DFT results

[DFT (r2SCAN)] Ag2CdSnSe4 [I-42m], +1.5% biaxial strain in the (110) plane: lattice constant a = 6.008 Å, lattice constant c = 12.61 Å, density = 5.567 g/cm³, mean distance to the nearest neighbour = 2.606 Å, shortest distance from Cd to its first shell of neighbours = 2.679 Å, longest distance from Cd to its first shell of neighbours = 2.701 Å; vs experiment: unstrained Ag2CdSnSe4 (orthorhombic, Cmc21): density 5.821 g/cm³ (calculated from X-ray cell)
[MS-B86bl] cadmium hafnium nitride (CdHfN2) [No. 122]: formation energy = -0.6 eV/atom
[DFT-PBEsol] Rb3I2Cl [No. 63]: longitudinal speed of sound in a polycrystal = 2.329 km/s, transverse speed of sound in a polycrystal = 1.256 km/s, elastic Debye temperature = 118.4 K
[DFT (r2SCAN)] Ba4Si3O10 [No. 139]: density = 6.383 g/cm³, mean distance to the nearest neighbour = 2.046 Å, lattice constant a = 3.830 Å, lattice constant c = 28.14 Å, mean distance from the Si site to its 6 nearest neighbours = 1.887 Å
[PET-MAD-S 1.6 (machine-learned potential)] ordered Ta1.5Nb2.5Pt [No. 38] (remark: without LO-TO splitting): highest zone-center phonon frequency = 224 cm-1
[r²SCAN+rVV10] stannite-type SnCdCu2Te4, uniaxial strain ∥ [001]: +0.8%: energy relative to the unstrained cell = 0.216 meV/atom, uniaxial stress, positive in tension = 0.293 GPa
[DFT-PBEsol] Hg7STe6 [R-3m]: computed band gap = 0.0 eV
[SevenNet-l3i5 (machine-learned potential)] magnesium tin telluride (MgSnTe2) [No. 156]: shear modulus (Hill average) = 10.12 GPa, Young's modulus (Hill average) = 27.32 GPa, elastic constant C11 = 44.64 GPa, elastic constant C12 = 21.90 GPa, elastic constant C13 = 23.54 GPa, elastic constant C33 = 46.89 GPa
[DFT (r2SCAN)] iron antimonide (FeSb2) [No. 58] (remark: without LO-TO splitting): highest zone-center phonon frequency = 288 cm-1; vs experiment: highest zone-centre phonon 269 cm⁻¹ (orthorhombic Pnnm, single crystal, 295 K, polarized infrared reflectance)
[DFT (r2SCAN)] IrIn6 intermetallic [No. 123], pressurized to 3 GPa: volume = 23 Å³/atom
[B3PW91] ordered In0.8Ga0.2P0.4Sb0.6 [No. 160]: computed band gap = 0.2 eV
[hybrid DFT (HSE06)] chalcopyrite-type CuPN2, uniaxial strain ∥ [001]: +2.4%: computed smallest direct gap = 3.811 eV
[DFT (LDA)] Cr2Pt [Fd-3m]: Poisson's ratio (Hill average) = 0.362, longitudinal speed of sound in a polycrystal = 5.591 km/s, transverse speed of sound in a polycrystal = 2.603 km/s, elastic Debye temperature = 379.9 K
[DFT-PBEsol] GaNaSiO4 [No. 82]: mean electron effective mass = 0.46 m_e
[TASK] B2AsP [No. 115], (2,2) superlattice: computed band gap = 1.2 eV
[MACE-MPA-0 (machine-learned potential)] lanthanum copper antimonide (LaCuSb) [No. 109]: shear modulus (Hill average) = 37.97 GPa, Young's modulus (Hill average) = 95.86 GPa, elastic constant C11 = 107.9 GPa, elastic constant C12 = 40.85 GPa, elastic constant C13 = 44.63 GPa, elastic constant C33 = 131.9 GPa
[hybrid DFT (HSE06)] cesium cadmium tin bromide (Cs2CdSnBr6) [No. 225], in the unit cell of Cs2CdSnCl6: computed smallest direct gap = 2.586 eV
[DFT (r2SCAN)] titanium gold hydride (Ti2AuH2) [No. 139]: formation energy = -0.5 eV/atom
[DFT (r2SCAN)] ScNb2Al intermetallic [No. 123] (remark: doubtful: the average over energy may be far from the value at the Fermi level itself, and can even change the other way): density of states within about 0.2 eV of the Fermi level = 0.672 states/eV per atom
[hybrid DFT (HSE06)] ordered Si0.3Ge0.7 [No. 160], under biaxial strain of +2% in the (0001) plane, other dimensions fixed: computed smallest direct gap = 0.769 eV, energy relative to the unstrained cell = 10.96 meV/atom, mean in-plane stress, positive in tension = 3.805 GPa
[optB88-vdW] GeSe2 [No. 21]: volume = 28 Å³/atom
[r²SCAN+SOC] Ti6AgSn2 intermetallic [No. 189]: density of states within about 0.2 eV of the Fermi level = 0.954 states/eV per atom
[hybrid DFT (HSE06)] ordered InP0.5As0.5 [No. 12]: computed band gap = 0.9 eV
[DFT-PBEsol] CdSn2S2Se [No. 156]: shear modulus (Hill average) = 25.24 GPa, Young's modulus (Hill average) = 67.00 GPa, elastic constant C11 = 101.0 GPa, elastic constant C12 = 48.06 GPa, elastic constant C13 = 50.99 GPa, elastic constant C33 = 81.82 GPa
[DD-RSH-CAM] hafnium zirconium titanium sulfide (HfZrTiS6) [No. 8], uniaxial strain ∥ [010]: +1.2%: computed band gap = 1.4 eV
[PET-MAD-S 1.6 (machine-learned potential)] SnCs2Cl4Br2 [No. 139]: elastic constant C44 = 8.22 GPa, Poisson's ratio (Hill average) = 0.273, longitudinal speed of sound in a polycrystal = 2.285 km/s, transverse speed of sound in a polycrystal = 1.276 km/s, elastic Debye temperature = 131.3 K
[DFT-PBEsol] gold manganese zirconium selenide (Au2MnZrSe4) [No. 42]: volume = 25 Å³/atom
[DFT-PBEsol] ordered In0.25Ga0.25Al0.5N [No. 111], pressurized to 5 GPa (remark: without LO-TO splitting): highest zone-center phonon frequency = 688 cm-1
[PET-OMAD-S (machine-learned potential)] ordered MgSn0.5Si0.5O3 [No. 12]: volume = 10 Å³/atom
[DFT-PBEsol] Sn2HfGeO8 [No. 65]: bulk modulus = 205 GPa
[DFT (r2SCAN)] potassium indium sulfide (KInS) [No. 11]: lowest optical phonon at the zone centre (negative if imaginary) = 51.88 cm⁻¹
[DFT (r2SCAN)] Fr6H2Br3Cl [No. 8]: mean distance from Cl to its 6 nearest neighbours = 3.590 Å, mean distance from Br to its 6 nearest neighbours = 3.688 Å